Calculated properties

When ZB InP (+1.2% equibiaxial strain in (001)) is calculated with SevenNet-l3i5+D3(BJ) (machine-learned potential), the lowest zone-centre optic mode frequency (negative when imaginary) is 333.8 cm^-1.
When LuGa3 [Pm-3m] (+4.5% uniaxial strain along [111]) is calculated with PET-OMat-S (machine-learned potential), the lowest zone-centre optic mode frequency (negative when imaginary) is 68.13 cm^-1.
When monoclinic Mo1 Se7 Te1 W3 [Pm] is calculated with GFN1-xTB (tight binding) (remark: doubtful: it relaxed to a cell whose proportions differ from the given one's by over 8%), the cell volume per atom is 19.3 Å³ per atom.
When trigonal Fe2 Mn1 [P-3m1] (-1.5% equibiaxial strain in (0001)) is calculated with PBE, the cell volume per atom is 11.1 Å³ per atom.
We ran PBE on orthorhombic C1 Hf1 N3 Ti3 [Amm2] (+2.25% biaxial strain parallel to (100), zero out-of-plane strain) and found that its mean nearest-neighbor separation is 2.179 angstrom, its minimum first-shell distance around N is 2.185 angstrom and its distance from nitrogen to the furthest atom in its first coordination sphere is 2.295 angstrom.
When hexagonal Hg1 Se2 Sn1 [P-6m2] is calculated with r2SCAN+rVV10 (remark: doubtful), the lattice parameter c is 18.00 angstrom.
We ran PBE on BaTiO3 [C2221] (+1.6% biaxial strain in the (001) plane) and found that its hole eff. mass (directional harmonic avg.) is 1.707 m0.
When trigonal C1 W1 Zr1 [P3m1] is calculated with SevenNet-0 (machine-learned potential), the heat of formation is -0.38 eV per atom.
When Nb4Co7Cu [P2/m] is calculated with RPBE (remark: doubtful: it includes the strain energy of another functional's geometry), the heat of formation is -0.09 eV per atom.
When monoclinic Fe1 Ge2 Na5 O8 [C2] is calculated with PBE+U, the heat of formation is -2.02 eV per atom.
We ran SevenNet-0 (machine-learned potential) on orthorhombic Ir1 Si1 Ti1 [Pnma] ([010] axis strained uniaxially by +3.6%) and found that its cell volume per atom is 14.8 Å³ per atom.
When rhombohedral Co1 Ni3 [R-3m] ([0001] axis strained uniaxially by -0.5%) is calculated with LDA, the calculated band gap E_g is 0.00 eV.
We ran r²SCAN on cubic Al1 Co2 Ga1 [Fm-3m] (keeping the Co2MnGa lattice) and found that its elastic stiffness coefficient c12 is 178.0 GPa, its elastic stiffness coefficient c44 is 144.1 GPa, its largest on-site spin moment is 0.272 Bohr magnetons, its Poisson's ratio (Hill) is 0.337, its longitudinal sound speed in the polycrystalline material is 6.080 km s⁻¹ and its transverse acoustic velocity v_T in polycrystalline form is 3.018 km s⁻¹.
When monoclinic B2 Nb2 O7 S1 [Cm] (-1% equibiaxial strain in (010)) is calculated with PBEsol, the m_e* is 2.11 m0.
We ran r²SCAN on VZrC2 [P4/nmm] (remark: doubtful) and found that its mean density of states in a window of roughly ±0.2 eV centred on E_F is 0.472 states/eV per atom.
We ran PBE on orthorhombic Al1 B3 P3 Sb1 [Amm2] and found that its cell volume per atom is 15.2 Å³ per atom.
We ran PBE on alpha-quartz SiO2 and found that its calculated min. direct gap is 5.890 eV. In experiments on SiO2 (P42/mnm), the optical gap is 8.75 eV (single crystal, 290 K, optical absorption threshold).
When monoclinic Al2 Nb1 O8 Ta1 [Cm] is calculated with PBE (remark: doubtful), the m_e* is 2.77 m0.
We ran MACE-MPA-0 (machine-learned potential) on orthorhombic Ag1 Au1 Hg2 [Pmm2] and found that its cell volume per atom is 20.2 Å³ per atom.
We ran rev-vdW-DF2 on trigonal Sn1 Te4 W1 [P3m1] (at 1.5 gigapascals) and found that its change in cell volume is -4.217 %.
We ran PET-MAD-S 1.6 (machine-learned potential) on TaVCN [Cm] and found that its heat of formation is -0.89 eV per atom.
We ran r²SCAN on hexagonal S4 V3 [P63/m] and found that its mean density of states in a window of roughly ±0.4 eV centred on E_F is 0.501 states/eV per atom.
When monoclinic Cu7 In1 O4 [C2/m] (-2% equibiaxial strain in (001)) is calculated with PBEsol, the lowest zone-centre optic mode frequency (negative when imaginary) is 32.35 cm^-1.
We ran r²SCAN on MgCd2Zn3O6 [Cm] (+2.4% biaxial strain in the (100) plane) and found that its distance from cadmium to the furthest atom in its first coordination sphere is 2.225 angstrom and its lattice strain perpendicular to the (100) planes is -2.930 %.
When rock-salt NbC [Fm-3m] is calculated with PET-OMAD-S (machine-learned potential) (remark: without LO-TO splitting), the top zone-centre optical mode is 521 cm^-1. In the lab, it shows a zone-centre TO phonon of 17 THz (zone-centre optical mode, TO and LO not distinguished).
We ran PBE+D3(BJ) on cinnabar (HgS) (-1.5% equibiaxial strain in (10-10)) and found that its m_e* is 0.69 m0. Experiment gives unstrained HgS (sphalerite, F-43m) an electron mass of 0.045 m_e.
When cubic Li1 Pt1 [Pm-3m] is calculated with PET-OMat-S (machine-learned potential) (remark: without LO-TO splitting), the top zone-centre optical mode is 424 cm^-1.
We ran PBE on hexagonal Cl1 Mn2 Sb1 [P-6m2] and found that its cell volume per atom is 22.4 Å³ per atom.
We ran r²SCAN on a 2D sheet of Ga2 S1 Se1 (biaxial in-plane strain ε = +3%) and found that its ionization energy is 6.14 eV.
When BaSrHf2O6 [P4/mmm] (-2% uniaxial strain along [001]) is calculated with AM05, the calculated min. direct gap is 3.727 eV.
We ran LDA on rhombohedral K1 Mn1 Se2 [R3m] (remark: not the ground state) and found that its mean density of states in a window of roughly ±0.2 eV centred on E_F is 0.667 states/eV per atom, its mean Fermi speed is 1.987 10⁵ m/s, its spin polarization near the Fermi level is 51.70 % and its largest on-site spin moment is 3.509 Bohr magnetons.
When tetragonal Hg1 Pb4 Pd1 [I422] is calculated with PBE, the mean density of states in a window of roughly ±0.2 eV centred on E_F is 0.417 states/eV per atom.